Task: estimate the r2SCAN+rVV10 result for PbGe2C [P3m1].
Answer: density of states within about 0.2 eV of the Fermi level 0.398 states/eV per atom and mean Fermi velocity 6.269 10⁵ m/s

Task: estimate the DFT-PBE result for Si<sub>2</sub>GeC [Cm] (+1% uniaxial deformation along [010]).
Answer: density of states within about 0.2 eV of the Fermi level 0.144 states/eV per atom

Task: estimate the DFT-PBEsol result for CuAgIn<sub>5</sub>Sn [P4mm] (at 0.5 gigapascals) (remark: doubtful).
Answer: density of states within about 0.2 eV of the Fermi level 0.345 states/eV per atom

Task: estimate the LAK result for B<sub>4</sub>NPSb<sub>2</sub> [R3m].
Answer: density of states within about 0.2 eV of the Fermi level 0.077 states/eV per atom

Task: estimate the DFT-PBE result for TiW<sub>2</sub>CN<sub>2</sub> [Amm2] (remark: doubtful).
Answer: density of states within about 0.2 eV of the Fermi level 0.063 states/eV per atom

Q: What does DFT-PBE give for L10 FePd?
A: The density of states within about 0.2 eV of the Fermi level is 0.681 states/eV per atom, the spin polarisation near the Fermi level is -59.05 %, the largest spin moment on one atom is 2.986 μB and the energy relative to the CuPt type structure is -74.40 meV/atom.
When it is measured, the ordered moment is 3.01 μB (for Fe, extrapolated from room temperature to 0 K, by neutron diffraction).

Q: What does DFT-PBEsol give for In4NPAs2 [R3m]?
A: The density of states within about 0.2 eV of the Fermi level is 0.092 states/eV per atom.

Task: estimate the DFT-PBE result for Co3NiCu2 [Cm] (+2% uniaxial strain along [010]).
Answer: density of states within about 0.2 eV of the Fermi level 1.003 states/eV per atom, spin polarisation near the Fermi level -65.98 %, largest spin moment on one atom 1.686 μB, energy relative to the unstrained cell 2.519 meV/atom and uniaxial stress, positive in tension 3.720 GPa

Q: What does DFT (r2SCAN) give for Pt<sub>2</sub>AgZn [Pmmm] (biaxially strained by -1% in the (100) plane)?
A: The density of states within about 0.2 eV of the Fermi level is 0.307 states/eV per atom, the mean Fermi velocity is 8.693 10⁵ m/s, the energy relative to the unstrained cell is 2.292 meV/atom and the mean in-plane stress, positive in tension is -2.471 GPa.

Task: estimate the MS2 result for TaWSe<sub>2</sub>Te<sub>2</sub> [P-6m2] (at 6 gigapascals).
Answer: density of states within about 0.2 eV of the Fermi level 0.494 states/eV per atom

Q: What does AM05 give for Hf2N [P42/mnm]?
A: The density of states within about 0.2 eV of the Fermi level is 0.417 states/eV per atom.

Task: estimate the DFT-PBE result for Fe2CoNi [P4/mmm] (-0.5% uniaxial strain along [001]).
Answer: density of states within about 0.2 eV of the Fermi level 1.122 states/eV per atom, mean Fermi velocity 2.471 10⁵ m/s, spin polarisation near the Fermi level -74.74 % and largest spin moment on one atom 2.656 μB